formula, symmetry, system, method, remark, result, measured
alpha-quartz SiO2, "P3221, #154", "fluorine–arsenic complex (F_i–As_Si), charge +1, spin 1/2, about C1 symmetry, nucleus: O with 2 Si at 1.60 to 1.62 Å, 4.06 Å from the atom with the most spin", r2SCAN on HSE06 geometries, -, CQ(¹⁷O) -4.93 MHz; site spin magnetisation (Voronoi-cell integration) 0.028 electrons, -
"2L-HfS2 (antiparallel, AbC AcB → AbC BaC sliding)", -, "layers pressed together at 4 GPa, registry given from bottom to top, anions as capital letters", r2SCAN+rVV10, not checked against measurements, "C11 (2D, monolayer) 90.8 N/m; C12 (2D, monolayer) 16.0 N/m", -
gaseous SiF3(NHMe), -, name: trifluoro(methylamino)silane, binary-encounter-Bethe (BEB) theory on Hartree-Fock orbitals with an ωB97M-V threshold, not checked against measurements, 12 eV total electron ionisation (EI) cross-section 0.178 Å²; 15 eV total electron ionisation (EI) cross-section 0.493 Å²; 20 eV total electron ionisation (EI) cross-section 1.57 Å²; 30 eV total electron ionisation (EI) cross-section 4.58 Å²; 50 eV total electron ionisation (EI) cross-section 7.77 Å²; 70 eV total electron ionisation (EI) cross-section 8.99 Å², -
TiN(111) with a complete O monolayer at the would-be N positions and 1/3 ML of H bound to O, -, "C atom (in C4H12N, which has no bond to the surface; bonded to 2 H and 2 C; one of 2 alike) of reacted BuNH2 (turned into C4H12N (with H from the slab, with no bond to the surface)), adsorption density 1.08 nm⁻²", PBEsol ΔSCF on r2SCAN+rVV10 geometries, "its lab check passed, but had no case like this; an idealized termination; other products may be lower; the hole is probably overscreened in this small cell; a charge-transfer final state, so the main line may lie higher", "C 1s binding energy (referenced to the Fermi level, calibrated to one measured line) 286.51 eV", -
CdCl2-type NiCl2, -, -, RPBE//rev-vdW-DF2, not checked against measurements; open d shells are described poorly without a U, ΔHf -0.59 eV/atom, "formation enthalpy = -304.8 kJ/mol (298 K, JANAF review of thermochemical data)"
gas-phase reaction ZnF2 + H2S → ZnF(SH) + HF, -, -, PBE0-D3(BJ), not checked against measurements; the reactants first form a complex; the barrier from the reactants' complex may be much higher, "single-step enthalpy barrier at 298 K from separated reactants -24.3 kJ/mol; S(TS) − ΣS(separated reactants) at 298 K and 1 bar, one step -124 J/(mol K)", -
dissociation of adsorbed Al(N(CH3)2)F2 into adsorbed AlF2 and adsorbed N(CH3)2 on Al/Ir-terminated IrAl(110), -, -, rev-vdW-DF2, -, "Al-N bond length in the transition state (breaking bond) 2.80 Å; TS imaginary mode frequency with a frozen slab (absolute value) 187 cm-1; q_ads(TS), net Bader charge -0.18 e; ZPE correction to the forward barrier -0.05 eV", -
short-circuited Mo(110)/wurtzite AlN(0001)/Mo(110) capacitor, -, "6 cation planes thick, bcc Mo strained to fit the film, abrupt single-domain model, at the interface that the polarization points toward", r2SCAN+rVV10, not checked against measurements, "areal density of Al(film)–Mo(electrode) contacts 26.4 per nm²; min. contact length (film Al to electrode Mo) 2.75 Å; avg. contact length, film Al to electrode Mo 3.00 Å", -
gas-phase reaction Rh(acac) + H2O → RhH(acac)(OH), -, acac: acetylacetonate, ωB97M-V//ωB97X-D3(BJ), this method missed its lab check on transition metals' reaction enthalpies; a ground state's spin is unsure, "enthalpy of reaction at 298 K -55.6 kJ/mol; ΔG_rxn (100 °C, 1 bar) 3.1 kJ/mol; ΔG_rxn (200 °C, 1 bar) 18.9 kJ/mol; ΔG_rxn (300 °C, 1 bar) 34.6 kJ/mol; ΔG_rxn (400 °C, 1 bar) 50.1 kJ/mol", -
a-HfO2 slab with 6.7 surface OH per nm², -, "reaction O-H* + HfCp(OMe)3 → O-Hf(C5H5)(OMe)2* + MeOH (HfCp(OMe)3 = (cyclopentadienyl)trimethoxohafnium), in-plane cell area 1.19 nm², pressure of the gas 10 Pa", transition-state theory on r2SCAN+rVV10, this method missed its lab check on sticking probabilities; includes a surface proton's move; one patch of a glass that a learned potential made, "log₁₀ of the net reaction rate per surface site (s⁻¹) at 150 °C, side reactions ignored 1.8; log₁₀ of the net reaction rate per surface site (s⁻¹) at 250 °C, side reactions ignored 4.0; log₁₀ of the net reaction rate per surface site (s⁻¹) at 350 °C, side reactions ignored 4.1; log₁₀ of the net reaction rate per surface site (s⁻¹) at 450 °C, side reactions ignored 4.0", -
surface reaction SiClF2(ads) → SiF2(ads) + Cl(ads) on C49-TiSi2(021) with Si termination (lattice parameters a < c < b), -, -, rev-vdW-DF2, not checked against measurements, reaction energy for separately adsorbed reactants and products -0.47 eV, -
hydroxylated monoclinic ZrO2(-111) with 4.5 bridging OH nm⁻², -, "reaction [C2H5O]* + Ru(EtCp)2 → EtCp* + [C2H5O]Ru(EtCp) (Ru(EtCp)2 = bis(ethylcyclopentadienyl)ruthenium) at a full inhibitor layer of ethanol (bound by EtOH + OH* → C2H5O* + H2O; 4.5 per nm²), less one molecule per cell,, in-plane cell area 1.33 nm², pressure of the gas 10 Pa", transition-state theory on HSE06-D3(BJ)//r2SCAN+rVV10, "not checked against measurements; a higher saddle may lie on the way; from a constrained structure, not a true saddle; the constraint may raise the top; the separated products may be too high; with estimated vibrations", "log₁₀ of the net reaction rate per surface site (s⁻¹) at 150 °C, side reactions ignored -39.2; log₁₀ of the net reaction rate per surface site (s⁻¹) at 250 °C, side reactions ignored -32.1; log₁₀ of the net reaction rate per surface site (s⁻¹) at 350 °C, side reactions ignored -27.2", -
gas-phase dissociative ionization e⁻ + Ru(cod)(CO)2 → Ru(CO)2 + cod⁺ + 2 e⁻, -, "cod: 1,5-cyclooctadiene", ωB97M-V//ωB97X-D3(BJ), not checked against measurements, 0 K thermochemical limit for the reaction 11.19 eV, -
an O vacancy in amorphous In-Ga-Zn oxide (In:Ga:Zn = 3:1:1), -, "168-atom sample no. 1, Fermi level at the conduction band minimum, against ½O2", HISS, a learned potential made the glass; not checked against measurements, formation energy at the most stable site in charge state +2 2.56 eV; formation energy at the most stable site in charge state 0 2.81 eV, -
clean (0001) surface of ruthenium, -, "tricarbonyl(trimethylenemethane)ruthenium adsorbed on a full inhibitor layer of benzaldehyde (bound by benzaldehyde → C7H5O* + ½ H2; 2.5 per nm²), supercell area of 1.57 nm²", transition-state theory on optB88-vdW//r2SCAN+rVV10, not checked against measurements; with estimated vibrations, "Arrhenius activation energy of molecular desorption at 250 °C 0.74 eV; log10[k_des,mol (s⁻¹)] at 150 °C 8.7; log10[k_des,mol (s⁻¹)] at 250 °C 10.4; log10[k_des,mol (s⁻¹)] at 350 °C 11.5", -
pristine am-InGaZnO4 surface, -, "O atom (bonded to C and Si, and to Zn of the surface) of intact adsorbed Si(OEt)4, adsorption density 0.86 nm⁻²", r2SCAN on r2SCAN+rVV10 geometries, "one small patch, and a learned potential made the glass; at best metastable, as a reacted form is lower", "ground-state partial charge on O from Bader analysis -1.35 e; Bader charge on core-ionised O, counting the hole's positive charge -0.80 e; ΔN_Bader of the adsorbate (core-hole state minus ground state, overestimates charge transfer) 0.18", -
dissociative electron capture by gaseous SiF4(NH3) to form atomic fluorine and SiF3(NH3)⁻ (a loose cluster of fragments), -, -, ωB97M-V//ωB97X-D3(BJ), not checked against measurements, 0 K thermochemical limit for the reaction 4.51 eV, -
clean IrO2(110), -, "etch step CH3F(g) → CH3 (on 1 O) + F (on 1 Ir) (CH3F breaking its C-F bond), cell area 1.20 nm²", transition-state theory on rev-vdW-DF2//r2SCAN+rVV10, not checked against measurements; a lower path may exist; a structure isn't fully relaxed, "log10 of the gas-surface reaction rate per open site in s⁻¹ at 1 Torr and 250 °C, gas phase as the initial state -1.6; log10 of the gas-surface reaction rate per open site in s⁻¹ at 1 Torr and 600 °C, gas phase as the initial state 0.2; base-10 logarithm of the forward rate constant in s⁻¹ at 25 °C, with the adsorbed state as the initial state -7.6; base-10 logarithm of the forward rate constant in s⁻¹ at 250 °C, with the adsorbed state as the initial state 1.3; base-10 logarithm of the forward rate constant in s⁻¹ at 600 °C, with the adsorbed state as the initial state 6.1", -
interstitial H near the interface of amorphous Al2O3 on amorphous SiO2, -, "2.5 Å into the amorphous Al2O3 from interface 2, bonded to 1 O at charge +1, bonded to 2 Al at charge -1, Fermi level at the VBM of amorphous Al2O3, against H2 molecules", HISS, one site in one model; its depth differs with its charge; not checked against measurements, defect formation energy in charge state +1 -3.38 eV, -
diamond cubic Si, Fd-3m, "vacancy on Si's site, charge +2, no free-carrier scattering, 1e20 defects/cm³", r2SCAN + T-matrix and Boltzmann transport, "this method missed its lab check on dopants that give free carriers; the change in the bonds probably reaches beyond the atoms calculated; a lower structure may have been missed; this charge state may not be the stable one; rough, as an atom is too loosely held to be harmonic; sensitive to a small gap between the defect's levels", lattice thermal conductivity at 300 K with a boundary scattering length of 20 nm 12.0 W/(m·K); lattice thermal conductivity at 300 K with a boundary scattering length of 100 nm 20.2 W/(m·K); lattice thermal conductivity at 300 K with a boundary scattering length of 1000 nm 27.5 W/(m·K), -
gas-phase dissociative electron attachment e⁻ + GaMe2(AsH3) → GaMe(AsH3)⁻ + CH3, -, -, B2GP-PLYP-D3(BJ)//ωB97X-D3(BJ), not checked against measurements, 0 K thermochemical limit for the reaction 1.50 eV, -
hexagonal La2O3, "P-3m1, #164", nickel substituting for lanthanum (Ni_La), r2SCAN with HSE06 band edges, a further charge may be stable; the carriers may be the host's own; a charge may not be stable; this method missed its lab check, highest stable defect charge state 3 e, -
Cu_3 supported on bare W2N(001) with the tetragonal β-Mo2N structure, -, "lowest-lying isomer found, unreacted with the support", RPBE, "the same calculation in r2SCAN+rVV10 missed its lab check; the surface is metastable, as it has a lower form", "Eb/n relative to isolated adatoms (positive = attractive) -0.03 eV; detachment energy of one atom to an isolated adatom 0.50 eV; E_f/atom, referenced to the bulk metal 0.16 eV; binding energy per atom relative to free atoms (positive = bound) 2.88 eV", -
"Mg and Ti co-doped wurtzite AlN (16.7% and 16.7% of cation sites, respectively)", -, "(0001) thin film under -1% biaxial strain, one quasirandom Al32Mg8Ti8N48 supercell", r2SCAN, the same calculation in r2SCAN+rVV10 missed its lab check, "thickness-extensional coupling factor squared, k_t² 7.5 %", -